Sr₂OI₂ (Ibam) was studied in G0W0@r²SCAN (with r²SCAN's spin-orbit coupling added), where its calculated minimum direct band gap (G0W0+SOC) equals 5.14 eV and its calculated G0W0+SOC direct–fundamental gap difference equals 0.00 eV.
Within DFT-r2SCAN, B₃P₃N₈ (Pm) is found to have an atomic volume of 8.3 Å^3/atom.
SbF3 (Pnma) was studied in DFT-r2SCAN, where its atomic volume equals 16.2 Å^3/atom. Measurements on SbF3 (Ama2) find a volume of 16.76 Å³/atom (diffraction).
Within r²SCAN+U, FeO (C2/c) is found to have a maximum on-site magnetic moment of 3.40 μ_B, a net magnetization of 0.00 T and a FM stabilisation energy against the most favourable competing order of -53 meV per magnetic atom. Measurements on FeO (Fm-3m) find an ordered moment of 4.03 μB (for Fe, for the composition Fe₀.₉₉O, at 8 K, by neutron diffraction, on a powder).